Crystal & Symmetry & Theory & Result & experiment \\
\hline
tetragonal beryllium silicate & I$\bar{4}$2d & r²SCAN & modulus of elasticity in shear 127.8 GPa; Young's modulus E 317 GPa & Be2SiO4 (R-3): shear modulus 98.9 GPa (isotropic average of measured elastic constants) \\
cubic Rb$_{2}$ScInCl$_{6}$ & Fm$\bar{3}$m & r²SCAN+rVV10 & formation energy from the elements -2.12 eV per atom & - \\
monoclinic CsCr$_{3}$S$_{5}$ & C2/m & GGA-PBE & net spin moment 0.00 μB/atom & - \\
orthorhombic lanthanum gallate & - & the RPA on the volume (on PBEsol's orbitals) & equilibrium volume V$_{0}$ within the random phase approximation (RPA) 11.84 Å3/atom & volume 11.74 Å³/atom (diffraction) \\
cristobalite-type boron phosphate & - & HSE & calculated lowest direct bandgap 9.77 eV & - \\
tetragonal RbPb$_{2}$Ta$_{3}$O$_{10}$ & P4/mmm & r²SCAN+rVV10 & ρ 8.49 g/cm3; ΔE vs. competing phases 23 meV atom⁻¹; cohesive energy per atom 6.43 eV per atom & - \\
orthorhombic Tl$_{5}$Nb$_{2}$S$_{4}$Cl$_{9}$ & Immm & GGA-PBE & net spin moment 0.00 μB/atom & - \\
hexagonal PbThF$_{6}$ & P$\bar{6}$m2 & HSE & V/N 14.4 Å3/atom & - \\
cubic Sc$_{3}$Ir$_{3}$Si$_{4}$ & Im$\bar{3}$m & GGA-PBE & net spin moment 0.00 μB/atom & - \\
rhombohedral Pt$_{3}$B$_{2}$ & R$\bar{3}$c & r²SCAN & V/N 12.3 Å3/atom & - \\
cubic CsHgCl$_{3}$ & Pm$\bar{3}$m & r²SCAN & ρ 4.84 g/cm3; cohesive energy per atom 2.43 eV per atom; DOS at E$_{F}$ 0.034 per eV per atom & - \\
tetragonal K$_{2}$NaNiF$_{6}$ & I4/mmm & r²SCAN+U & V/N 13.6 Å3/atom & - \\